Within PBEsol, a 2D form of monoclinic S3SeW2 (Cm) (2-layer-thick film) is found to have a theoretical band gap of 1.21 eV. Within r2SCAN, the (11-20) surface of CoCu (P-6m2) (7.4 Å film) is found to have a theoretical band gap of 0.00 eV. Within LDA, rhombohedral SSeW (R3m) is found to have a theoretical band gap of 0.80 eV. In the lab, SSeW (R3m) shows an optical gap of 1.84 eV (film, 1 layer, photoluminescence band centre). Within r2SCAN+D4, zhangpeishanite (BaClF) is found to have a theoretical band gap of 5.91 eV. Within r2SCAN+D3(BJ), the (0 1 0) facet of monoclinic magnesium zinc oxide (MgZnO2) (C2/m) (6.0 Å slab) is found to have a theoretical band gap of 1.54 eV. Measurements on MgZnO2 (alloy, P63mc) find a band gap of 4.5 eV (film). Within HSE06, triclinic Mg2N5P3Si4Zn2 (P1) is found to have a theoretical band gap of 2.67 eV. trigonal GaInSSe (P3m1) was studied in HSE06@PBE, where its theoretical band gap equals 1.38 eV. trigonal zirconium molybdate (P-3m1) was studied in HSE06@PBE, where its theoretical band gap equals 4.99 eV. YAgW2O8 (C2/m) was studied in PBE0, where its theoretical band gap equals 5.19 eV. Within PBE, zinc-blende aluminum nitride(1 1 0) surface (4.7 Å slab) is found to have a theoretical band gap of 1.60 eV. As measured, bulk AlN (zincblende, F-43m) has a band gap of 5.34 eV. rhombohedral STeZn2(11-20) surface (R3m) (6.1 Å slab) was studied in PBEsol, where its theoretical band gap equals 1.72 eV. In experiments on bulk ZnS0.5Te0.5 (alloy), the band gap is 2.36 eV. Within PBEsol, trigonal lithium niobate(11-20) surface (5.1 Å slab) is found to have a theoretical band gap of 3.56 eV. Experimentally, LiNbO3 (R3c) has an optical gap of 3.95 eV (taking the gap as indirect, at an unstated temperature, by optical absorption, on a near-stoichiometric single crystal).